Calculated properties

r2SCAN predicts that hexagonal HfSbH in P-6m2, hexagonal has an incompressibility of 118 GPa.
r2SCAN gives euclase (BeAlSiO5H) an incompressibility of 158 GPa. Experiment gives BeAlSiO5H (P21/c) a bulk modulus of 159 GPa (euclase, single crystal, isothermal, pressure derivative assumed 4, static compression).
r2SCAN+rVV10 gives As4Se3 in R-3m an incompressibility of 39 GPa.
r2SCAN+rVV10 predicts that BiAuCl6 in P-1 has an incompressibility of 19 GPa.
r2SCAN predicts that AuSn2 in Pbca has an incompressibility of 67 GPa.
r2SCAN predicts that Hf2Ti2N3 in R-3m has an incompressibility of 230 GPa.
r2SCAN gives alpha-silver antimony sulfide in C2/c, monoclinic an incompressibility of 26 GPa.
r2SCAN+rVV10 gives rhombohedral SnIn2ZnO6 in R3, rhombohedral an incompressibility of 183 GPa.
r2SCAN+rVV10 gives rhombohedral Bi6TeO12 in R-3, rhombohedral an incompressibility of 86 GPa.
r2SCAN+rVV10 gives monoclinic AlAgTeS in Cc, monoclinic an incompressibility of 59 GPa.
r2SCAN+rVV10 gives tetragonal HgLa2Sb4 in P-4m2, tetragonal an incompressibility of 60 GPa.
r2SCAN gives orthorhombic Pd4Ca3Ge4 in Immm, orthorhombic an incompressibility of 84 GPa.
r2SCAN+rVV10 predicts that hexagonal TaRaS3 in P63/mmc, hexagonal has an incompressibility of 56 GPa.
LDA predicts that monoclinic Zr3Hf4N8 in C2/m, monoclinic has an incompressibility of 260 GPa.
r2SCAN+U gives LiNiPO4 in Cmcm an incompressibility of 134 GPa. In the lab, LiNiPO4 (Pnma) shows a bulk modulus of 94 GPa (powder, synchrotron XRD in a diamond anvil cell to 39.7 GPa).
r2SCAN+rVV10 gives orthorhombic CuSr3Ge2 in Pnma, orthorhombic an incompressibility of 38 GPa.